## WNb2CN2 (space group #156)
GGA-PBE results
mean density of states in a window of roughly ±0.2 eV centred on E_F: 0.190 states/eV per atom

## AlB2N2P (space group I-4m2), -2.4% biaxial strain in the (001) plane
PET-MAD-S 1.6 (machine-learned potential) results
strain energy E_s: 13.11 meV per atom
average in-plane stress (σ_xx + σ_yy)/2 (tensile > 0): -9.574 GPa

## Au (space group #225)
BLYP results
average volume per atom: 19.8 Å³ per atom
experiment: volume 16.88 Å³/atom (293 K, diffraction)

## Mg3STe2 (space group #119)
PBEsol+D3 results
second-order elastic constant C13: 43.29 GPa
second-order elastic constant C33: 48.60 GPa
second-order elastic constant C44: 18.09 GPa
VRH Poisson's ratio: 0.378
v_L (polycrystal): 4.310 km s⁻¹
transverse wave speed c_T in a polycrystalline solid: 1.906 km s⁻¹

## NbTa2CN2 (space group #187)
WC results
formation energy from the elements: -1.00 eV/atom

## ZnSr2N2 (space group #139)
PET-OMat-S (machine-learned potential) results
average volume per atom: 19.5 Å³ per atom
experiment: volume 19.24 Å³/atom (diffraction)

## Na3KCl4 (space group #221)
GGA-PBEsol results
shear modulus (VRH average): 13.14 GPa
polycrystalline Young's modulus (Hill): 33.21 GPa
ω_max(Γ) of the simulation cell: 236.8 cm^-1
ΔE_mix vs. Fm-3m NaCl and Fm-3m KCl: 36.96 meV per atom
VRH Poisson's ratio: 0.263
v_L (polycrystal): 4.398 km s⁻¹

## WTaSi (space group #156)
GGA-PBEsol results
remark: without LO-TO splitting
top zone-centre optical mode: 416 cm^-1

## LiRbO (space group #129)
r²SCAN results
remark: doubtful
hole conductivity effective mass (directional harmonic mean): 1.434 mₑ

## kotulskite (PdTe) (space group P63/mmc), -3.6% uniaxial strain along [0001], other dimensions held
GGA-PBEsol results
computed electronic band gap: 0.00 eV
experiment: unstrained PdTe (NiAs type, P63/mmc): band gap 0 eV (a metal, no gap)

## MgAl2O4 spinel (space group Fd-3m), -2% uniaxial strain along [001]
LAK results
electron effective mass: 0.39 mₑ

## rock-salt TiC (space group #225), biaxially strained by +1.6% in the (110) plane
GFN1-xTB (tight binding) results
strain energy E_s: 7.703 meV per atom
average in-plane stress (σ_xx + σ_yy)/2 (tensile > 0): 7.477 GPa

## AlBNP (space group P3m1), +1% uniaxial strain along [11-20], other dimensions held
rSCAN results
remark: doubtful
electron effective mass: 0.43 mₑ

## TaW7 (space group Im-3m)
MACE-MPA-0 (machine-learned potential) results
average volume per atom: 16.3 Å³ per atom

## rock-salt CaTe, at a pressure of 1 GPa
rev-vdW-DF2 results
electron effective mass: 0.34 mₑ

## body-centered tetragonal In, shear strain of +4.5% between the [001] and [100] directions
r²SCAN results
mean density of states in a window of roughly ±0.2 eV centred on E_F: 0.420 states/eV per atom
⟨v_F⟩: 15.56 10⁵ m/s
strain energy E_s: 1.224 meV per atom
shear component of the stress tensor: 0.357 GPa